Calculated properties

- tetragonal Al2CoNi2(001) slab [I4/mmm, No. 139], t_film = 14.4 Å: mBEEF electron work function 4.70 eV
- Pt3S4Se4V, nanosheet: HISS (remark: doubtful) electron affinity 5.10 eV
- orthorhombic ordered Hf0.5Ti1.5Pt3 [Amm2, No. 38]: MACE-MPA-0 (machine-learned potential) enthalpy of formation -0.96 eV atom⁻¹
- cobalt(III) chloride, point defect Vac_Cl[0] in a sheet, supercell size: 32 atoms: HSE06 (remark: doubtful) calculated widest gap in the density of states around EF 0.923 eV
- Ba2MgAg3Sn4 [P-4m2]: HSEsol N(E) within ~0.4 eV of EF 0.366 states/eV per atom
- orthorhombic Cu3Ge4PtSr2 [C222, No. 21], point defect Bi_Ge (site 3 of 3), site fraction 1/12: PBEsol (remark: doubtful) ΔE_sub 0.37 eV
- monoclinic MnNiO6Y2 [C2/m, No. 12]: HISS calculated widest gap in the density of states around EF 3.261 eV, calculated HOMO-LUMO gap 3.261 eV, highest spin moment of any atom 2.873 μB; vs experimental value: MnNiO6Y2 (P21/c): ordered moment = 3.12 μB (for Mn, 10 K, neutron powder diffraction); MnNiO6Y2 (monoclinic B-site ordered double perovskite, P21/c): band gap = 1.68 eV (ceramic, UV-visible absorption)
- cubic CoOs3V4 [Im-3m, No. 229]: PBEsol magnetocrystalline anisotropy energy density (positive for an easy axis) 0.000 MJ/m³, local orbital moment on the most magnetic species 0.063 μB, energy relative to the composition-weighted average of VCo and VOs in their Pm-3m forms -17.27 meV/atom, Voigt-Reuss-Hill Poisson ratio ν_VRH 0.329, longitudinal acoustic velocity (polycrystalline average) 5.769 km s⁻¹, isotropic aggregate VS 2.913 km s⁻¹
- monoclinic Al8HfSc3 [Cm, No. 8], point defect Vac_Al[0] (site 4 of 4), 36-atom supercell, referenced to the pure elements: SevenNet-0 (machine-learned potential) E_form 1.12 eV
- Sb2CuCS2 [Cm]: PET-OMat-S (machine-learned potential) V/N 19.1 Å^3/atom
- CsTlCu2Cl4 [I222], (100) surface, 14.7 Å film: PBEsol electron affinity 2.96 eV
- hexagonal Ca3Ge2In3Ir [P-62m, No. 189]: PBEsol V/N 22.2 Å^3/atom
- BaMgPt2Al [I-4m2], (100) surface, 8.6 Å film: r2SCAN mean distance to the closest neighbouring atom 2.671 Å, film thickness (nucleus to nucleus) 6.659 Å, shortest interatomic contact 2.475 Å
- InGaS3 [P61], P substituting for S (site 2 of 3), 1 in 18: PBEsol ΔE_sub 2.13 eV
- monoclinic Al3CuY2 [Cm, No. 8]: r2SCAN+SOC enthalpy of formation -0.51 eV atom⁻¹
- tetragonal KNaO4RbRe [I-4, No. 82]: HSE06 calculated band gap Eg 3.10 eV
- Ti3Cu4Si2 [P-62m], (10-10) surface, 10.5 Å film: r2SCAN electron work function 3.63 eV
- tetragonal B2HfNi2 [I4/mmm, No. 139], point defect B_Ni[0], 25-atom supercell, referenced to the pure elements: r2SCAN+rVV10 E_form 1.22 eV
- In2S [R-3m]: r2SCAN unit-cell edge length a 3.934 Å, c-axis lattice parameter 33.88 Å
- rhombohedral Mo6Ta [R-3m, No. 166]: r2SCAN calculated band gap Eg 0.00 eV
- B2 Mo0.5W0.5 [Pm-3m, No. 221], point defect Pb_Mo, 25% Pb-doped: r2SCAN unit-cell edge length a 3.211 Å, mean dopant–neighbour distance over the 8 closest atoms 2.781 Å, volumetric strain based on volume per atom 5.061 %
- SmNi2Ge2 [I4/mmm], (100) surface, 4.1 Å film: CHGNet 0.3.0 (machine-learned potential) γ_surf 0.84 J m⁻²
- tetragonal AgGeInO4(100) slab [I-4, No. 82], t_film = 8.1 Å: SOGGA ionisation energy 6.96 eV
- orthorhombic GaNi4Sc [Cmmm, No. 65]: HISS N(E) within ~0.4 eV of EF 0.380 states/eV per atom
- orthorhombic Lu2Pt(010) slab [Pnma, No. 62], t_film = 4.6 Å: r2SCAN electron work function 2.88 eV
- rhombohedral Co3Cu2 [R-3m, No. 166]: MEAM (force field) minimum optical phonon frequency ω_min at the Γ point (imaginary modes negative) 74.15 1/cm
- orthorhombic Rh2Y2Zn(010) slab [Immm, No. 71], t_film = 5.8 Å: HSE03 (remark: doubtful) N(E) within ~0.2 eV of EF 0.395 states/eV per atom
- orthorhombic BaCuMnSe3 [Cmcm, No. 63]: r2SCAN+rVV10 (remark: doubtful: it includes the strain energy of another functional's geometry) enthalpy of formation -1.17 eV atom⁻¹
- rhombohedral Ni4Ti3 [R-3, No. 148], point defect La_Ti, site fraction 1/12: SOGGA (remark: doubtful: it includes the strain energy of another functional's geometry) ΔE_sub 1.37 eV
- PbFCl-type terbium oxychloride(100) slab, t_film = 3.9 Å: MACE-MPA-0 (machine-learned potential) γ_surf 0.36 J m⁻²
- CdSnSb2 [I-42d], (110) surface, 13.8 Å film: SCAN+rVV10 (remark: doubtful: it includes the strain energy of another functional's geometry) γ_surf 0.55 J m⁻²
- rhombohedral BiLaSbY [R3m, No. 160]: BEEF-vdW N(E) within ~0.4 eV of EF 0.186 states/eV per atom